Computed values

ordered Si₀.₅Ge₀.₅ in Pmma, #51 by PBE -> volume 22 Å³/atom
Mn6FeCu in Pm-3 by PET-OMat-S (machine-learned potential) -> volume 11 Å³/atom
high quartz (SiO₂), ε_biax = +1% in the (0001) plane by PET-OMat-S (machine-learned potential) -> volume 14 Å³/atom [expt.: unstrained SiO2 (P6222): volume = 13.23 Å³/atom (diffraction)]
YInGa₂Al₂P₆ in Cm, #8, ε_biax = -0.8% in the (010) plane by MACE-MPA-0 (machine-learned potential) -> volume 23 Å³/atom
PtGe₂ in Pnnm, #58 by PBE -> volume 18 Å³/atom [expt.: volume = 17.39 Å³/atom (diffraction)]
Ta3Al3C5 in P63/mmc by PET-OMat-S (machine-learned potential) -> volume 11 Å³/atom
In₂GaAl₃N₆ in P3m1, #156 by LDA -> volume 10 Å³/atom
HfNb₂N₃ in P-3m1, #164 by PBEsol -> volume 11 Å³/atom
Sr4Ti2CrO10 in I4/mmm by PBE+U -> volume 13 Å³/atom
beta-ZrNI, ε_biax = -0.5% in the (0001) plane by MACE-MPA-0+D3(BJ) (machine-learned potential) -> volume 21 Å³/atom
TaNb₂VN₄ in R3m, #160, at 3 GPa by SCAN -> volume 10 Å³/atom
Ag₂PbHfO₄ in P-3m1, #164 by PBEsol -> volume 16 Å³/atom
GeSi₂O₆ in C2, #5, uniaxial strain ∥ [001]: -1.2% by rigid-ion Morse (force field) -> volume 14 Å³/atom
BaPbO₂ in P4/mmm, #123 by r2SCAN -> volume 20 Å³/atom
tetragonal LaC₂ in I4/mmm, #139, at 4 GPa by PBE -> volume 16 Å³/atom [expt.: LaC2 (I4/mmm) at ambient pressure: volume = 16.95 Å³/atom (diffraction)]
ZrPtS₄ in P2/m, #10 by PET-OMAD-S+D3(BJ) (machine-learned potential) -> volume 18 Å³/atom
Cu₂NiSn in Pmmn, #59 by PBEsol -> volume 13 Å³/atom [expt.: Cu2NiSn (Fm-3m): volume = 13.26 Å³/atom (diffraction)]
Fe₇Co₄Ni₃ in P4/mmm, #123, uniaxial strain ∥ [001]: -1% by PBE -> volume 12 Å³/atom
ordered Ga₀.₅Al₀.₅As in C222, #21 by PET-OMat-S (machine-learned potential) -> volume 24 Å³/atom
ordered Sn₀.₂₅Si₀.₇₅ in Cmcm, #63 by PBEsol -> volume 23 Å³/atom
ordered Cd₀.₇₅Hg₀.₂₅Se₀.₅Te₀.₅ in Pmm2, #25, ε_biax = -3% in the (001) plane by PBE+D3 -> volume 32 Å³/atom
CaCuO₂ in Cmcm, #63 by PET-OMAD-S (machine-learned potential) -> volume 12 Å³/atom
La₄Mn₃FeSi₄ in Pmm2, #25, ε_biax = -3% in the (001) plane by PET-OMat-S (machine-learned potential) -> volume 20 Å³/atom
thortveitite-type In₂Si₂O₇ by PET-OMat-S (machine-learned potential) -> volume 12 Å³/atom [expt.: volume = 11.89 Å³/atom (300 K, diffraction)]
RhCo4Ni in P3m1, at 6 GPa by PET-OMat-S (machine-learned potential) -> volume 11 Å³/atom
VSi in Pnma, #62 by r2SCAN -> volume 13 Å³/atom
NiCu in Pm-3m, #221 by PBE -> volume 11 Å³/atom
Ga₂S₃ in Imm2, #44, at 6 GPa by SCAN -> volume 19 Å³/atom [expt.: Ga2S3 (Cc) at ambient pressure: volume = 21.34 Å³/atom (294 K, diffraction)]
CsCl-type IrGa by LDA -> volume 13 Å³/atom [expt.: volume = 13.55 Å³/atom (diffraction)]
Tm4Zr5Ni2P4 in P4/mbm by PBE -> volume 19 Å³/atom
NbO₂ in Fm-3m, #225 by LDA -> volume 10 Å³/atom [expt.: NbO2 (I41/a): volume = 11.71 Å³/atom (diffraction)]
AgCuIn in I4mm, #107, uniaxial strain ∥ [001]: -0.5% by PBEsol -> volume 16 Å³/atom